With PET-MAD-S 1.6+D3(BJ) (machine-learned potential), we obtain for rhombohedral OPYZn in R-3m (remark: without LO-TO splitting) a highest-frequency Γ mode without LO–TO splitting of 465 cm⁻¹.
Calculations on rutile-type IrO2 (uniaxially strained by +1% along [100]) with PET-OMAD-S (machine-learned potential) (remark: without LO-TO splitting) yield a highest-frequency Γ mode without LO–TO splitting of 768 cm⁻¹. When unstrained IrO2 (rutile, P42/mnm) is measured, the highest zone-centre phonon is 752 cm⁻¹ (A1g, highest of Raman-active modes only, Raman scattering).
Calculations on orthorhombic Al4As4InSb in Imm2 with PET-MAD-S 1.6+D3(BJ) (machine-learned potential) (remark: without LO-TO splitting) yield a highest-frequency Γ mode without LO–TO splitting of 380 cm⁻¹.
With r2SCAN, we obtain for paramontroseite O2V in Pnma (under biaxial strain of -2.4% in the (010) plane) (remark: without LO-TO splitting) a highest-frequency Γ mode without LO–TO splitting of 643 cm⁻¹. In experiments on unstrained O2V (low-temperature phase, P21/c), the highest zone-centre phonon is 710 cm⁻¹ (infrared-active, E perpendicular to a_m, infrared spectroscopy).
With PBEsol+D3(BJ), we obtain for rhombohedral InNaTe2 in R-3m (remark: without LO-TO splitting) a highest-frequency Γ mode without LO–TO splitting of 176 cm⁻¹.
Calculations on monoclinic Li2STe3Tl2 in C2 (under biaxial strain of +1% in the (001) plane) with rev-vdW-DF2 (remark: without LO-TO splitting) yield a highest-frequency Γ mode without LO–TO splitting of 381 cm⁻¹.
With Stillinger-Weber (force field), we obtain for CdHg3Te4 in R3m (at 1 GPa) (remark: without LO-TO splitting) a highest-frequency Γ mode without LO–TO splitting of 202 cm⁻¹.
With r2SCAN, we obtain for B19 PdTi in Pmma (+2.4% equibiaxial strain in (100), other strain components zero) (remark: without LO-TO splitting) a highest-frequency Γ mode without LO–TO splitting of 220 cm⁻¹.
With PBEsol, we obtain for trigonal AlAs2In2N in P3m1 (remark: without LO-TO splitting) a highest-frequency Γ mode without LO–TO splitting of 498 cm⁻¹.
Calculations on tetragonal AsZr2 in I4/mmm with r2SCAN (remark: without LO-TO splitting) yield a highest-frequency Γ mode without LO–TO splitting of 280 cm⁻¹.
Calculations on NiAs-type AlAs (under biaxial strain of +1.2% in the (0001) plane) with r2SCAN (remark: without LO-TO splitting) yield a highest-frequency Γ mode without LO–TO splitting of 414 cm⁻¹. When unstrained AlAs (zinc blende, F-43m) is measured, the highest zone-centre phonon is 363 cm⁻¹ (Raman).
Calculations on Al4SiC4 in P63mc (+3% uniaxial strain along [1-100]) with HSE06 (remark: without LO-TO splitting) yield a highest-frequency Γ mode without LO–TO splitting of 932 cm⁻¹.
Calculations on Ga5P4Sb in I-4m2 (on the lattice of In5P4Sb) with r2SCAN (remark: without LO-TO splitting) yield a highest-frequency Γ mode without LO–TO splitting of 290 cm⁻¹.
Calculations on tetragonal GeO4V in I-4 (uniaxially strained by -3% along [001]) with PBEsol (remark: without LO-TO splitting) yield a highest-frequency Γ mode without LO–TO splitting of 833 cm⁻¹.
With PET-OMat-S (machine-learned potential), we obtain for tetragonal GaPt2SbTi2 in I-42d (remark: without LO-TO splitting) a highest-frequency Γ mode without LO–TO splitting of 276 cm⁻¹.
With PET-OMAD-S+D3(BJ) (machine-learned potential), we obtain for Zn2Ga2S5 in P-3m1 (remark: without LO-TO splitting) a highest-frequency Γ mode without LO–TO splitting of 440 cm⁻¹.